First-principles data

half-Heusler titanium nickel tin in F-43m, cubic / Boltzmann equation in r2SCAN+rVV10 / relative coherence contribution to the lattice thermal conductivity at 300 K (BTE, r2SCAN) 0.46 % / r2SCAN Boltzmann-transport lattice thermal conductivity anisotropy (highest/lowest direction) at 300 K 1.00 / minimum over directions of the lattice thermal conductivity κl at 300 K from r2SCAN Boltzmann transport 18.59 W/(m K) / mode-averaged phonon linewidth normalized by frequency at 300 K in r2SCAN with van der Waals corrections 0.5 % / isotropic average of the lattice thermal conductivity tensor at 300 K (Boltzmann transport, r2SCAN meta-GGA) 18.59 W/(m K) [measured: thermal conductivity 9.3 W/(m K) (300 K)]
tetragonal SnPtO4 in I41md, tetragonal / Boltzmann equation in r2SCAN / relative coherence contribution to the lattice thermal conductivity at 300 K (BTE, r2SCAN) 2.37 % / ratio of the largest to the smallest principal lattice thermal conductivity at 300 K calculated with r2SCAN 1.48 / κ_lat along the lowest-conductivity axis (T = 300 K, r²SCAN) 16.86 W/(m K) / mean relative phonon linewidth at 300 K (r2SCAN) 0.8 % / isotropic average of the lattice thermal conductivity tensor at 300 K (Boltzmann transport, r2SCAN meta-GGA) 19.54 W/(m K)
orthorhombic BiLaSe3 in Cmcm, orthorhombic / Boltzmann equation in r2SCAN+rVV10 / relative coherence contribution to the lattice thermal conductivity at 300 K (BTE, r2SCAN) 17.64 % / r2SCAN Boltzmann-transport lattice thermal conductivity anisotropy (highest/lowest direction) at 300 K 1.69 / minimum over directions of the lattice thermal conductivity κl at 300 K from r2SCAN Boltzmann transport 0.93 W/(m K) / mean relative phonon linewidth at 300 K (BTE, r2SCAN) 4.35 % / isotropic average of the lattice thermal conductivity tensor at 300 K (Boltzmann transport, r2SCAN meta-GGA) 1.15 W/(m K)
tetragonal Zr3GeO8 in I-42m, tetragonal / Boltzmann equation in r2SCAN / relative coherence contribution to the lattice thermal conductivity at 300 K (BTE, r2SCAN) 11.00 % / ratio of the largest to the smallest principal lattice thermal conductivity at 300 K calculated with r2SCAN 1.27 / κ_lat along the lowest-conductivity axis (T = 300 K, r²SCAN) 3.82 W/(m K) / mean relative phonon linewidth at 300 K (r2SCAN) 2.3 % / isotropic average of the lattice thermal conductivity tensor at 300 K (Boltzmann transport, r2SCAN meta-GGA) 4.52 W/(m K)
tetragonal ZnSiSb2 in I-42d, tetragonal / Boltzmann equation in r2SCAN+rVV10 / relative coherence contribution to the lattice thermal conductivity at 300 K (BTE, r2SCAN) 0.62 % / r2SCAN Boltzmann-transport lattice thermal conductivity anisotropy (highest/lowest direction) at 300 K 1.07 / minimum over directions of the lattice thermal conductivity κl at 300 K from r2SCAN Boltzmann transport 20.45 W/(m K) / mean relative phonon linewidth at 300 K (BTE, r2SCAN) 0.56 % / r²SCAN+rVV10 κl,avg at T = 300 K 21.3 W/(m K)
rhombohedral HfCaN2 in R-3m, rhombohedral / Boltzmann equation in r2SCAN / relative coherence contribution to the lattice thermal conductivity at 300 K (BTE, r2SCAN) 1.44 % / r2SCAN Boltzmann-transport lattice thermal conductivity anisotropy (highest/lowest direction) at 300 K 1.64 / minimum over directions of the lattice thermal conductivity κl at 300 K from r2SCAN Boltzmann transport 10.29 W/(m K) / mean relative phonon linewidth at 300 K (BTE, r2SCAN) 2.16 % / isotropic average of the lattice thermal conductivity tensor at 300 K (Boltzmann transport, r2SCAN meta-GGA) 14.65 W/(m K)
Ag2GeO3 in P212121 / Boltzmann equation in r2SCAN / relative coherence contribution to the lattice thermal conductivity at 300 K (BTE, r2SCAN) 27.75 % / r2SCAN Boltzmann-transport lattice thermal conductivity anisotropy (highest/lowest direction) at 300 K 1.37 / minimum over directions of the lattice thermal conductivity κl at 300 K from r2SCAN Boltzmann transport 1.15 W/(m K) / mean relative phonon linewidth at 300 K (BTE, r2SCAN) 4.16 % / isotropic average of the lattice thermal conductivity tensor at 300 K (Boltzmann transport, r2SCAN meta-GGA) 1.37 W/(m K)
tetragonal Ga2SiSe in I-42d, tetragonal / Boltzmann equation in r2SCAN / relative coherence contribution to the lattice thermal conductivity at 300 K (BTE, r2SCAN) 1.18 % / r2SCAN Boltzmann-transport lattice thermal conductivity anisotropy (highest/lowest direction) at 300 K 1.10 / minimum over directions of the lattice thermal conductivity κl at 300 K from r2SCAN Boltzmann transport 10.74 W/(m K) / mean relative phonon linewidth at 300 K (BTE, r2SCAN) 0.83 % / isotropic average of the lattice thermal conductivity tensor at 300 K (Boltzmann transport, r2SCAN meta-GGA) 11.46 W/(m K)
tetragonal SnCa3Se4 in P4/mmm, tetragonal / Boltzmann equation in r2SCAN+rVV10 / relative coherence contribution to the lattice thermal conductivity at 300 K (BTE, r2SCAN) 5.29 % / r2SCAN Boltzmann-transport lattice thermal conductivity anisotropy (highest/lowest direction) at 300 K 2.12 / minimum over directions of the lattice thermal conductivity κl at 300 K from r2SCAN Boltzmann transport 2.49 W/(m K) / mean relative phonon linewidth at 300 K (BTE, r2SCAN) 2.49 % / isotropic average of the lattice thermal conductivity tensor at 300 K (Boltzmann transport, r2SCAN meta-GGA) 4.35 W/(m K)
LaSnSbO6 in P312 / Boltzmann equation in r2SCAN / relative coherence contribution to the lattice thermal conductivity at 300 K (BTE, r2SCAN) 2.00 % / r2SCAN Boltzmann-transport lattice thermal conductivity anisotropy (highest/lowest direction) at 300 K 1.47 / minimum over directions of the lattice thermal conductivity κl at 300 K from r2SCAN Boltzmann transport 6.41 W/(m K) / mean relative phonon linewidth at 300 K (BTE, r2SCAN) 1.00 % / r2SCAN direction-averaged lattice thermal conductivity κL at 300 K 8.41 W/(m K)
hexagonal BaGaBO3F2 in P-62c, hexagonal / Boltzmann equation in r2SCAN / relative coherence contribution to the lattice thermal conductivity at 300 K (BTE, r2SCAN) 8.98 % / r2SCAN Boltzmann-transport lattice thermal conductivity anisotropy (highest/lowest direction) at 300 K 1.01 / minimum over directions of the lattice thermal conductivity κl at 300 K from r2SCAN Boltzmann transport 2.54 W/(m K) / mean relative phonon linewidth at 300 K (BTE, r2SCAN) 2.83 % / r2SCAN direction-averaged lattice thermal conductivity κL at 300 K 2.55 W/(m K)
trigonal TaAl3Sr3Si2O14 in P321, trigonal / Boltzmann equation in r2SCAN / relative coherence contribution to the lattice thermal conductivity at 300 K (BTE, r2SCAN) 20.33 % / r2SCAN Boltzmann-transport lattice thermal conductivity anisotropy (highest/lowest direction) at 300 K 1.49 / κ_lat along the lowest-conductivity axis (T = 300 K, r²SCAN) 2.13 W/(m K) / mean relative phonon linewidth at 300 K (BTE, r2SCAN) 2.09 % / isotropic average of the lattice thermal conductivity tensor at 300 K (Boltzmann transport, r2SCAN meta-GGA) 2.47 W/(m K)
monoclinic Al2Mg2CaN4 in Cm, monoclinic / Boltzmann equation in r2SCAN / relative coherence contribution to the lattice thermal conductivity at 300 K (BTE, r2SCAN) 1.99 % / r2SCAN Boltzmann-transport lattice thermal conductivity anisotropy (highest/lowest direction) at 300 K 1.75 / minimum over directions of the lattice thermal conductivity κl at 300 K from r2SCAN Boltzmann transport 10.08 W/(m K) / mean relative phonon linewidth at 300 K (BTE, r2SCAN) 1.00 % / isotropic average of the lattice thermal conductivity tensor at 300 K (Boltzmann transport, r2SCAN meta-GGA) 13.17 W/(m K) / r²SCAN κl,avg at T = 300 K and grain size d = 20 nm 5.51 W/(m K)
monoclinic KVO2(TeO4)·H2O in P21/c, monoclinic / Boltzmann equation in r2SCAN / relative coherence contribution to the lattice thermal conductivity at 300 K (BTE, r2SCAN) 41.00 % / ratio of the largest to the smallest principal lattice thermal conductivity at 300 K calculated with r2SCAN 1.4 / κ_lat along the lowest-conductivity axis (T = 300 K, r²SCAN) 1.06 W/(m K) / mean relative phonon linewidth at 300 K (r2SCAN) 5.7 % / isotropic average of the lattice thermal conductivity tensor at 300 K (Boltzmann transport, r2SCAN meta-GGA) 1.23 W/(m K)
tetragonal ZnLi2SiTe4 in I-42m, tetragonal / Boltzmann equation in r2SCAN / relative coherence contribution to the lattice thermal conductivity at 300 K (BTE, r2SCAN) 1.21 % / r2SCAN Boltzmann-transport lattice thermal conductivity anisotropy (highest/lowest direction) at 300 K 2.12 / minimum over directions of the lattice thermal conductivity κl at 300 K from r2SCAN Boltzmann transport 3.28 W/(m K) / mean relative phonon linewidth at 300 K (BTE, r2SCAN) 1.08 % / isotropic average of the lattice thermal conductivity tensor at 300 K (Boltzmann transport, r2SCAN meta-GGA) 5.73 W/(m K)
trigonal Hf2CN4 in P-3m1, trigonal / Boltzmann equation in r2SCAN / relative coherence contribution to the lattice thermal conductivity at 300 K (BTE, r2SCAN) 5.75 % / r2SCAN Boltzmann-transport lattice thermal conductivity anisotropy (highest/lowest direction) at 300 K 1.24 / minimum over directions of the lattice thermal conductivity κl at 300 K from r2SCAN Boltzmann transport 3.11 W/(m K) / mean relative phonon linewidth at 300 K (BTE, r2SCAN) 3.62 % / r2SCAN direction-averaged lattice thermal conductivity κL at 300 K 3.6 W/(m K)